When As2Cd4I3 (Pa-3) is measured, the volume is 30.46 Å³/atom (diffraction). Calculations on As2Cd4I3 (Pa-3) with OFR2 yield a volume of 30.4 Å³ per atom. As measured, Co2MnSn (Fm-3m) has a saturation moment per atom of 1.25 μB (L2_1 Heusler, magnetic measurements). With OFR2, we obtain for Heusler Co2MnSn a net moment of 1.26 μB per atom. In the lab, AgZr2 (I4/mmm) shows a = 3.246, c = 12.004 Å (MoSi2 type). Calculations on AgZr2 (I4/mmm) with r2SCAN+D4 yield a lattice constant a of 3.251 Å and a lattice constant c of 12.019 Å. When In3Tm (Pm-3m) is measured, a = 4.561 Å (ordered Cu3Au type). Calculations on L12 In3Tm with r2SCAN+D4 yield a lattice constant a of 4.557 Å. With r2SCAN+D4, we obtain for F3MnNa (Pnma) an elastic constant C33 of 96.1 GPa, an elastic constant C44 of 21.6 GPa and an elastic constant C66 of 28.0 GPa. Experiment gives CrF2 (P21/c) a = 3.505 Å (diffraction cell quoted from ICSD 31827, on the paper's own axes). With LAK, we obtain for CrF2 (P2_1/c) a lattice constant a of 3.590 Å, a lattice constant b of 4.704 Å, a lattice constant c of 5.553 Å and a cell angle β of 122.41 degrees. In the lab, Ba2In2Se5 (Pbca) shows a volume of 30.57 Å³/atom (diffraction). Calculations on Ba2In2Se5 (Pbca) with rVV10 yield a volume of 31.9 Å³ per atom. In the lab, Ag2MoO4 (Fd-3m) shows an optical gap of 3.38 eV (the highest of five samples, the lowest being 3.30 eV, at an unstated temperature, by diffuse reflectance, on a powder). With PBE0, we obtain for cubic Ag2MoO4 a calculated least direct gap of 4.39 eV. Experiment gives Al2O4Zn (Fd-3m) a formation enthalpy of -493.6 kcal/mol, or -3.058 eV/atom (gahnite, 298 K). With revPBE, we obtain for Al2O4Zn spinel (Fd-3m) an energy of formation of -2.44 eV per atom. When F2Mn (P42/mnm) is measured, the longitudinal speed of sound is 5.71 km/s (rutile, polycrystal), the transverse speed of sound is 2.76 km/s (rutile, polycrystal) and the Debye temperature is 393 K (from elastic constants). Calculations on rutile-type F2Mn with LDA yield a longitudinal speed of sound of 5.85 km/s, a transverse speed of sound of 2.54 km/s and a Debye temperature of 358 K. Experimentally, GeLi2O3 (Cmc21) has a refractive index of 1.73 (orthorhombic, at 589 nm, single value). Calculations on GeLi2O3 (Cmc2_1) with revPBE (remark: of the electrons alone, at long wavelengths) yield a refractive index of 1.73 and a birefringence of 0.0495. When FeB (Pnma) is measured, the bulk modulus is 248 GPa (powder, X-ray diffraction in a diamond anvil cell to 24 GPa). Calculations on beta-FeB (Pnma) with AM05 yield a bulk modulus of 321 GPa.